Simulation summary

r²SCAN predicts that a two-dimensional structure of C3Pb3Si2 (P3m1) (2 layers) has a calculated bandgap energy of 0.00 eV. PET-OMAD-S (machine-learned potential) gives Ga3In2N6Y (P31m) a G_VRH of 50.72 GPa, a Young's modulus E in the Hill approximation of 135.9 GPa, a frequency of the highest optical mode at Γ in the computed cell of 641.2 cm⁻¹, a mixing energy relative to InGaN2 and YGaN2 in the P3m1 structure of -1.314 meV atom⁻¹ and a Poisson's ratio (Voigt–Reuss–Hill average) of 0.339. GGA-PBE gives GeSiW (Cmcm) a density of electronic states g(E) within roughly 0.2 eV on either side of the Fermi level of 0.169 states/eV per atom. GGA-PBEsol predicts that arsenic substituting for sulfur (As_S) in Cu2O5S2Sc2Sr3 (I4/mmm) (1 in 4) has a substitution energy of 1.62 eV. PET-OMAD-S (machine-learned potential) predicts that a neutral Li interstitial in AlGa3Sb4 (P-43m) (32-atom cell, from the pure elements) has a defect formation energy of -0.68 eV. LDA gives Ag2Sn2Sr(1 0 0) surface (I4/mmm) (4.6 Å film) a surface energy per unit area of 0.85 J m-2. r²SCAN predicts that the (110) surface of IrO2 (P42/mnm) (9.6 Å film) has a density of electronic states g(E) within roughly 0.2 eV on either side of the Fermi level of 0.597 states/eV per atom. LDA gives a (11-20) film of BeZrB (about 8 Å thick (on the ordered crystal's own axes), with Ga for the outermost Be) a workfunction of 4.69 eV. GGA-PBEsol gives Cd5S2SeTe2 (R3m) a C44 of 12.43 GPa, a Poisson's ratio (Voigt–Reuss–Hill average) of 0.364, an aggregate compressional wave velocity VP of 3.547 km/s, a shear sound speed (polycrystalline) of 1.639 km/s and a θD from the mean sound velocity of 178.8 K. LDA predicts that C2TaTi(1 1 0) surface (P4/mmm) (13.3 Å film) (remark: doubtful: it includes the strain energy of another functional's geometry) has a surface energy per unit area of 2.00 J m-2. LDA predicts that As3Ga2In(1 0 0) surface (Imm2) (6.1 Å film) has a VBM depth below vacuum of 5.16 eV. MACE-MPA-0 (machine-learned potential) gives YNbO4 (P2/c) a lowest optical phonon frequency at Γ (imaginary shown as negative) of 128.5 cm⁻¹. r²SCAN predicts that B2Sc6SnTl (Fm-3m) has a density of electronic states g(E) within roughly 0.4 eV on either side of the Fermi level of 0.424 states/eV per atom and a mixing energy relative to Sc3BSn and Sc3BTl in the Pm-3m structure of -6.757 meV atom⁻¹. LDA gives a neutral vacant tin site (Va_Sn) (site 3 of 3) in ordered Si0.5Sn0.5 (Imm2) (30-atom cell, Sn-rich) a defect formation energy of 0.95 eV. GGA-PBE predicts that CdS2Se2Zn3 (P3m1) (remark: without LO-TO splitting) has a highest optical phonon frequency at Γ of 304 cm⁻¹. revPBE gives LuO4Ta(0 1 0) surface (Pc) (15.1 Å film) a VBM depth below vacuum of 7.05 eV. PET-OMat-S (machine-learned potential) predicts that CuPt-ordered In0.5Ga0.5Sb has a ΔHf of -0.11 eV atom⁻¹. MACE-MPA-0 (machine-learned potential) predicts that In substituting for Sn in HfSnS2Se2 (P3m1) (1 in 4) (remark: doubtful: it includes the strain energy of another functional's geometry) has a substitution energy of 0.27 eV. PBE+D3 predicts that MgZn3Cd2O6 (Cm) has an average volume per atom of 13.7 Å³/atom. revPBE predicts that W3MoRu2 (Amm2) (remark: doubtful: it includes the strain energy of another functional's geometry) has a mixing energy relative to WMo and WRu in the Amm2 structure of 121.6 meV atom⁻¹. Measurements on AuSn4 (Ccce) find a = 6.547, b = 11.757, c = 6.496 Å (X-ray diffraction, on the paper's own axes). Measurements on AuSn4 (Aea2) find a density of 8.931 g/cm³ (297.8 K, specific gravity of alloy at this composition). GGA-PBE predicts that η-AuSn4 (Ccce) has an a of 6.670 Å, a lattice parameter b of 11.97 Å, a lattice parameter c of 6.552 Å, a theoretical density of 8.533 g/cm³, a mean nearest-neighbour distance of 2.906 Å and a mean Au–neighbor distance (8 nearest neighbors) of 2.922 Å. GGA-PBEsol predicts that Co3Fe (C2/c) has a magnetic moment per atom of 1.81 μ_B/atom. rev-vdW-DF2 predicts that Ba2N(11-20) surface (R-3m) (9.9 Å film) (remark: doubtful: it includes the strain energy of another functional's geometry) has a surface energy per unit area of 0.37 J m-2. GGA-PBE predicts that Ag3HgLi12 (Pm-3m) has a ΔHf of -0.19 eV atom⁻¹.